{"compound": "Mo2SSe3", "space_group": "P3m1", "system": "+3.6% uniaxial strain along [0001], other dimensions held", "method": "GFN1-xTB (tight binding)", "remark": "doubtful: it relaxed to a cell whose proportions differ from the given one's by over 8%", "average electron effective mass [m₀]": 0.88}
{"compound": "2H-silicon carbide", "system": "+1% biaxial strain in the (0001) plane", "method": "LDA", "strain energy [meV/atom]": 3.870, "⟨σ_∥⟩ (tension positive) [GPa]": 5.997}
{"compound": "PbGe2Te2Se", "space_group": "P1", "method": "PET-OMat-S (machine-learned potential)", "isotropic shear modulus μ (Hill approximation) [GPa]": 15.30, "isotropic Young's modulus in the Voigt–Reuss–Hill (VRH) scheme [GPa]": 39.15, "ν_H": 0.280, "aggregate compressional wave velocity V_P [km s⁻¹]": 2.807, "polycrystalline transverse sound velocity [km s⁻¹]": 1.553, "θ_D^el [K]": 165.8}
{"compound": "Pb9TiO11", "space_group": "P4", "system": "-2.25% biaxial strain in the (001) plane, other dimensions held", "method": "PBE+D3(BJ)", "average electron effective mass [m₀]": 0.47}
{"compound": "Ta3SbN4O4", "space_group": "Cm", "method": "r2SCAN", "calculated lowest direct bandgap [eV]": 2.794}
{"compound": "YPb3", "space_group": "Pm-3m", "method": "MACE-MPA-0 (machine-learned potential)", "bulk modulus B_0 [GPa]": 48}
{"compound": "CoAgAl2", "space_group": "P4/mmm", "method": "PBEsol", "volume per atom [Å³ per atom]": 13.6}
{"compound": "LiSbSe2", "space_group": "Cm", "method": "PBE", "remark": "doubtful: the gap is so narrow that the bands may be crossed or inverted", "calculated lowest direct bandgap [eV]": 0.071}
{"compound": "NaSrIn3P4", "space_group": "P-43m", "system": "+3% biaxial strain in the (001) plane", "method": "HSE06", "calculated lowest direct bandgap [eV]": 0.707}
{"compound": "Fe2PtNi", "space_group": "Cmmm", "method": "MACE-MPA-0 (machine-learned potential)", "lowest optical phonon frequency at Γ (imaginary shown as negative) [cm-1]": 99.64}
{"compound": "LiCaGa", "space_group": "P-6m2", "system": "-2.4% biaxial strain in the (0001) plane, other dimensions held", "method": "PBEsol", "remark": "doubtful", "strain energy [meV/atom]": 7.728}
{"compound": "MgCdZn2S4", "space_group": "Pm", "method": "PBEsol", "calculated lowest direct bandgap [eV]": 1.777}
{"compound": "YAl3O6", "space_group": "C2/m", "system": "-2.4% biaxial strain in the (001) plane", "method": "HSE06@PBE", "calculated lowest direct bandgap [eV]": 6.636}
{"compound": "WTeMo2O12", "space_group": "P4", "system": "-2.25% biaxial strain in the (100) plane", "method": "GLLB-SC", "remark": "doubtful", "orientationally averaged effective hole mass (harmonic average) [m₀]": 1.906}
{"compound": "TaReS2Te2", "space_group": "P-6m2", "method": "PBE+D3(BJ)", "average DOS within approximately ±0.2 eV of the Fermi level [states/eV per atom]": 0.581}
{"compound": "ZrTi2N3", "space_group": "Cmcm", "method": "PBE", "average DOS within approximately ±0.4 eV of the Fermi level [states/eV per atom]": 0.406}
{"compound": "WZ aluminum arsenide", "measured": "AlAs (F-43m): smallest direct gap = 3.0 eV (approximate)", "method": "GW (G0W0@PBE)", "calculated lowest direct bandgap [eV]": 2.614}
{"compound": "Zr2Ti2Hf3Si5", "space_group": "C2", "system": "at 1.5 GPa", "method": "PW91", "calculated VBM–CBM gap [eV]": 0.00}
{"compound": "high-temperature clinoenstatite (MgSiO3)", "space_group": "C2/c", "system": "+2% uniaxial strain along [010]", "measured": "unstrained MgSiO3 (Pbca): volume = 10.41 Å³/atom (diffraction)", "method": "PBEsol", "volume per atom [Å³ per atom]": 10.9}
{"compound": "LiAgCS3", "space_group": "Cc", "method": "PBEsol", "mean distance between the S site and its first-shell neighbors [Å]": 1.715}
{"compound": "TiFePdSi2", "space_group": "I-4m2", "system": "on the lattice of ZrFePdSi2", "method": "WC", "average DOS within approximately ±0.2 eV of the Fermi level [states/eV per atom]": 0.714}
{"compound": "RbLaZr2S6", "space_group": "P4/mmm", "method": "SevenNet-l3i5 (machine-learned potential)", "isotropic shear modulus μ (Hill approximation) [GPa]": 30.37, "isotropic Young's modulus in the Voigt–Reuss–Hill (VRH) scheme [GPa]": 80.38, "elastic tensor component C11 [GPa]": 140.0, "elastic tensor component C12 [GPa]": 34.40, "elastic tensor component C13 [GPa]": 44.85, "elastic tensor component C33 [GPa]": 156.1}
{"compound": "Zn2HfGeO6", "space_group": "R3", "method": "SevenNet-l3i5 (machine-learned potential)", "remark": "without LO-TO splitting", "highest Γ-point phonon frequency [cm-1]": 709}
{"compound": "tantalum nickel sulfide", "system": "freestanding sheet", "method": "PBEsol", "workfunction [eV]": 5.51}